First-principles data

BiPO₄ (space group No. 63) was studied in DFT (PBEsol), where its mean atomic volume equals 13 A^3/atom. Measurements on BiPO4 (P21/m) find a volume of 13.44 Å³/atom (diffraction).
Within DFT (r2SCAN), zinc-blende Si₀.₅Ge₀.₅ is found to have a mean atomic volume of 21 A^3/atom.
TiNbC2 (space group P4/mmm) was studied in DFT (PBEsol), where its mean atomic volume equals 10 A^3/atom.
MnZn (space group Pm-3m) was studied in SevenNet-0 (machine-learned potential), where its mean atomic volume equals 14 A^3/atom. Experimentally, it has a volume of 14.47 Å³/atom (diffraction).
Within DFT (PBEsol), PdNiGe₂ (space group No. 11) is found to have a mean atomic volume of 15 A^3/atom.
Within DFT (PBEsol), ordered Ba₀.₅Ca₀.₅WO₄ (space group No. 82) is found to have a mean atomic volume of 15 A^3/atom.
CrFeCoSi (space group No. 216) was studied in PET-OMat-S (machine-learned potential), where its mean atomic volume equals 11 A^3/atom.
Within DFT (PBE), HfSiO₄ (space group No. 141) is found to have a mean atomic volume of 11 A^3/atom. Measurements on it find a volume of 10.73 Å³/atom (diffraction).